## ordered In0.75Ga0.25P in R3m, no. 160, -1.6% biaxial strain in the (0001) plane
GFN1-xTB (tight binding) results
ΔE vs. the undeformed cell: 5.243 meV/atom
mean in-plane normal stress in the tension-positive convention: -2.083 GPa

## Nb3TaIn2Ge4Sb2 in I4mm, no. 107
SevenNet-l3i5 (machine-learned potential) results
elastic stiffness c44: 33.82 GPa
Poisson's ratio from the Hill-averaged bulk and shear moduli: 0.357
polycrystalline longitudinal sound velocity: 4.503 km s⁻¹
isotropic aggregate V_S: 2.125 km s⁻¹
θ_D^el: 265.1 K

## TiNbSr2O6 in P4/mmm, no. 123
LDA results
electronic density of states near the Fermi level (within about 0.2 eV): 0.182 states/eV per atom

## cubic ZrPbO3 in Pm-3m, no. 221, at 6 GPa
SCAN results
calculated minimum direct energy gap: 2.759 eV

## ZnNiMn2 in P4/mmm, no. 123
PBEsol results
electronic density of states near the Fermi level (within about 0.2 eV): 0.675 states/eV per atom
Fermi-surface average of v_F: 3.132 10⁵ m/s
spin polarization near E_F: -48.10 %
maximum site-projected spin moment: 3.171 μB

## 15R-ZnS
HSE06 results
calculated minimum direct energy gap: 3.493 eV
experiment: ZnS (β, F-43m): band gap 3.6 eV (0 K)

## InAg3Au in R3m, no. 160, +0.75% biaxial strain in the (0001) plane
r²SCAN results
cell parameter a: 3.045 Å
unit-cell edge length c: 35.03 Å
crystal density: 11.25 g/cm³
mean nearest-neighbor separation: 2.894 Å
shortest Ag nearest-neighbour distance: 2.865 Å
distance from silver to the furthest atom in its first coordination sphere: 3.045 Å

## Sc5YN6 in Pmmm, no. 47, +1.6% biaxial strain in the (001) plane, other dimensions held
PBEsol results
ΔE vs. the undeformed cell: 8.723 meV/atom
mean in-plane normal stress in the tension-positive convention: 7.486 GPa

## ordered InP0.2As0.8 in I-4m2, no. 119, +3% biaxial strain in the (001) plane
PET-OMat-S+D3(BJ) (machine-learned potential) results
volume: 28.6 A^3/atom

## ZrS2 in P-3m1, no. 164
PBE+D3(BJ) results
remark: without LO-TO splitting
highest-frequency Γ mode without LO–TO splitting: 324 cm-1
experiment: highest zone-centre phonon 332.7 cm⁻¹ (1T trigonal (phase I), powder, Raman scattering)

## NbTaSe3 in P21/m, no. 11, at 6 GPa
LDA results
electronic density of states near the Fermi level (within about 0.2 eV): 0.397 states/eV per atom

## PbCuLiN2 in P-4m2, no. 115
PBEsol results
crystal density: 7.932 g/cm³
mean nearest-neighbor separation: 2.182 Å
cell parameter a: 3.741 Å
unit-cell edge length c: 4.573 Å
average distance from the Cu site to its 6 nearest neighbors: 2.182 Å

## W3NbS8 in P-6m2, no. 187, -3% biaxial strain in the (0001) plane
PBE+D3(BJ) results
volume: 16.8 A^3/atom

## CoN2 in P-3m1, no. 164, on the lattice of CoO2
vdW-DF-cx results
remark: without LO-TO splitting
highest-frequency Γ mode without LO–TO splitting: 484 cm-1

## ZrHfSrPbO6 in F-43m, no. 216, on the lattice of BaSrHfZrO6
HSE06@PBE results
calculated band gap: 4.53 eV

## Al3GaPAs3 in Cm, no. 8, -0.8% uniaxial strain along [010]
GFN1-xTB (tight binding) results
volume: 21.9 A^3/atom